Calculated properties

## anti-NiAs-type NbN, -1.5% uniaxial strain along [11-20]
PET-OMat-S (machine-learned potential) results
strain energy: 3.328 meV per atom
σ_uniaxial (tensile > 0): -6.644 GPa

## NbNi4 [#87]
r2SCAN+rVV10 results
E_form: -0.17 eV/atom

## β-TiPt
DFT-r2SCAN results
cell volume per atom: 15.8 Å³/atom
lab value: volume 16.26 Å³/atom (diffraction)

## Ag2As2S7 [C2/m], on the lattice of Ag2P2S7
DFT-HSE06 results
DOS near E_F (about ±0.4 eV): 0.317 states/eV per atom

## BaAg2Ga3 [#191]
DFT-PBEsol results
remark: doubtful
DOS near E_F (about ±0.2 eV): 0.394 states/eV per atom

## C8H18N2O4 [#12], at 6 GPa
HSE06+D3(BJ) results
cell volume per atom: 6.6 Å³/atom
lab value: C8H18N2O4 (C2/m) at ambient pressure: volume 8.38 Å³/atom (298 K, diffraction)

## Rh6CoNiAl8 [#139]
DFT-HSE06 results
calculated band-gap energy: 0.00 eV

## La6AgAuO12 [#12], -3% biaxial strain in the (001) plane
DFT-PBEsol results
average in-plane stress (tensile positive): -8.341 GPa

## TiSe2 [#186], at 4 GPa
r2SCAN+D3(BJ) results
cell volume per atom: 20.3 Å³/atom
lab value: TiSe2 (P-3m1) at ambient pressure: volume 21.60 Å³/atom (diffraction)

## Sm6TaO12 [#148]
DFT-PBEsol results
E_form: -3.20 eV/atom

## LiIrSe2 [#164], at 4 GPa
DFT (LDA) results
calculated band-gap energy: 0.60 eV

## C10H8As3O6Nb [#5]
HISS results
effective mass of electrons: 0.89 m0

## MgCuS2 [#156]
PET-MAD-S 1.6 (machine-learned potential) results
shear modulus (VRH average): 18.06 GPa
VRH-averaged elastic modulus E: 49.61 GPa
elastic tensor component C11: 89.28 GPa
elastic tensor component C12: 54.57 GPa
elastic tensor component C13: 46.70 GPa
elastic tensor component C33: 116.7 GPa

## SrO2 [#62]
DFT-PBEsol results
remark: doubtful: the result may have an error that comes from the set-up or the analysis
hole conductivity effective mass (directional harmonic mean): 1.944 m0

## Ca3PbSe4 [Imma]
DFT-HSE06 results
ΔE vs. P4/mmm order: 0.268 meV per atom

## TiTaNiAl5 [P2]
LAK results
DOS near E_F (about ±0.2 eV): 0.588 states/eV per atom

## Co3Pd2 [P4/mmm]
MACE-MPA-0 (machine-learned potential) results
shear modulus (VRH average): 85.22 GPa
VRH-averaged elastic modulus E: 220.3 GPa
elastic tensor component C11: 306.0 GPa
elastic tensor component C12: 67.40 GPa
elastic tensor component C13: 150.4 GPa
elastic tensor component C33: 248.2 GPa

## NaGaTe2 [#115], -0.5% biaxial strain in the (001) plane
HLE17 results
median energy of optical transitions: 4.824 eV

## ScNi2 [#227], at 5 GPa
DFT-PBEsol results
remark: without LO-TO splitting
highest-frequency Γ mode without LO–TO splitting: 362 1/cm

## Mg2SiGeO6 [#1], +1.5% uniaxial strain along [001]
DFT-r2SCAN results
cell volume per atom: 10.6 Å³/atom

## Ni3Au [#139]
MACE-MPA-0 (machine-learned potential) results
cell volume per atom: 12.7 Å³/atom

## CdSnAs2 [#25]
TPSSh results
remark: doubtful: it includes the strain energy of another functional's geometry
ΔE vs. I-42d order: 22.46 meV per atom

## MgCoPI [#25]
DFT-r2SCAN results
cell volume per atom: 25.8 Å³/atom

## K4In4Po3Te [#8]
DFT-r2SCAN results
crystal density: 4.893 g/cm3
mean nearest-neighbor separation: 3.182 Å
a-axis lattice constant: 9.049 Å
unit cell dimension b: 10.82 Å
cell parameter along the c axis: 9.762 Å
∠(a, c) of the conventional cell: 103.4 deg

## Sr2HgGe [#123], P4/mmm order with 67% unlike pairs
DFT-r2SCAN results
crystal density: 6.296 g/cm3
mean nearest-neighbor separation: 3.351 Å
a-axis lattice constant: 7.824 Å
cell parameter along the c axis: 7.729 Å

## NbSn [#139]
DFT-PBEsol results
cell volume per atom: 21.9 Å³/atom

## Pb2Ge3Se5 [#166]
DFT-HSE06 results
calculated direct gap E_g,dir: 0.375 eV

## Si2GeC3 [Cm], +1.6% biaxial strain in the (100) plane
rSCAN results
calculated direct gap E_g,dir: 2.049 eV

## Fe4Ir2GaGe [P-4m2]
WC results
calculated band-gap energy: 0.00 eV

## Ti3GeSi5 [#107]
DFT-r2SCAN results
cell volume per atom: 14.5 Å³/atom

## ScHfAu4 [#12], +3% shear strain between [001] and [010]
PET-OMat-S (machine-learned potential) results
strain energy: 4.663 meV per atom
σ_shear: 2.666 GPa

## ordered Cd0.75Hg0.25Te [#7]
Stillinger-Weber (force field) results
ΔE vs. I-42m order: 0.006 meV per atom